DFT results

With GLLB-SC, we obtain for Na3As-type Na3Sb ((11-20)-plane biaxial strain: +1.2%) a calculated band-gap energy of 1.81 eV. Experimentally, Na3Sb (hexagonal, P63/mmc) has a band gap of 1.1 eV (n-type photocathode).
With PBE+SOC, we obtain for ZrTiN2 in R-3m (at 20 GPa) a calculated band-gap energy of 0.00 eV.
With HSEsol, we obtain for TaScAl2O7 in Cmmm a calculated band-gap energy of 3.54 eV.
With DFT-PBE, we obtain for a two-dimensional crystal of GeTe (-3% in-plane biaxial strain) (remark: doubtful: the gap is so narrow that the bands may be crossed or inverted) a calculated band-gap energy of 0.12 eV.
With DFT-PBEsol, we obtain for a two-dimensional crystal of CrAsSe4 a calculated band-gap energy of 0.00 eV.
Calculations on Hg2Pb3Te5 in C2/m with revTPSS yield a calculated band-gap energy of 0.00 eV.
Calculations on LuLaO3 in C2/m with r²SCAN+D3(BJ) yield a calculated band-gap energy of 4.27 eV. Measurements on LuLaO3 (Pnma) find an optical gap of 5.6 eV (at an unstated temperature, on a single crystal).
With vdW-DF, we obtain for ZrHfO4 in Pc ((100)-plane biaxial strain: -1.5%) a calculated band-gap energy of 3.77 eV.
Calculations on TlGeI3 in R3m (lattice fixed to that of CsGeI3) with GW (G₀W₀@PBE) yield a calculated band-gap energy of 1.31 eV.
Calculations on B6N5P in Cm ((010)-plane biaxial strain: +1%) with DFT-PBEsol yield a calculated band-gap energy of 0.94 eV.
Calculations on Sr2RuNbO6 in I4/m (+0.75% biaxial strain in the (001) plane) with hybrid DFT (HSE06) yield a calculated band-gap energy of 0.00 eV.
With rev-vdW-DF2, we obtain for WMo3O12 in Pm (+0.75% biaxial strain in the (001) plane) a calculated band-gap energy of 1.46 eV.